DFT results

When La2 Pt1 S6 Ti1 in Fm-3m is calculated with MACE-MPA-0 (machine-learned potential), the V/N is 21.5 Å^3/atom.

We ran PBE+U on NaFeHfO4 in Pmc21 and found that its V/N is 11.7 Å^3/atom.

We ran Tersoff (force field) on wurtzite GaAs in P63mc (+1.5% biaxial strain in the (0001) plane) and found that its V/N is 23.0 Å^3/atom. When unstrained GaAs (F-43m) is measured, the volume is 22.59 Å³/atom (diffraction).

We ran DFT (PBEsol) on Zn2SeTe in R3m and found that its V/N is 25.0 Å^3/atom.

We ran DFT (PBEsol) on ordered Hf$_{0.125}$Ti$_{0.875}$N in P2/m ((100) plane strained biaxially by -1.5%) and found that its V/N is 9.4 Å^3/atom.

When Ge1 O6 Si2 in C222 (ε_[010] = +1.5%, uniaxial) is calculated with DFT (PBEsol), the V/N is 14.7 Å^3/atom.

When ordered In$_{0.5}$Ga$_{0.25}$Al$_{0.25}$Sb in P3m1 is calculated with MACE-MPA-0 (machine-learned potential), the V/N is 32.8 Å^3/atom.

When C1 Li1 in Immm is calculated with DFT (PBE), the V/N is 11.7 Å^3/atom. In experiments on it, the volume is 11.99 Å³/atom (diffraction).

When Eu1 Fe6 In6 in Immm is calculated with PBE+U, the V/N is 17.8 Å^3/atom.

When ordered KCl$_{0.75}$Br$_{0.25}$ in R-3m is calculated with PET-MAD-S 1.6 (machine-learned potential), the V/N is 32.3 Å^3/atom.

We ran MACE-MPA-0 (machine-learned potential) on TiCrCo4 in F-43m (-1.5% biaxial strain in the (001) plane) and found that its V/N is 12.1 Å^3/atom.

We ran WC on Heusler ScAg$_2$In and found that its V/N is 18.7 Å^3/atom. As measured, ScAg2In (Fm-3m) has a volume of 18.97 Å³/atom (diffraction).